Calculated properties

SnSe (P4/nmm) by r2SCAN+rVV10 → theoretical lowest direct band-gap energy E_dir 0.382 eV; vs observed: SnSe (orthorhombic (GeS-type, Pnma)): smallest direct gap 1.07 eV (single crystal, 20 K, photoreflectance)
Sr2Pt3AuPb4 (P-4m2) by MN15-L → N(E) within ~0.2 eV of E_F 0.499 states/eV per atom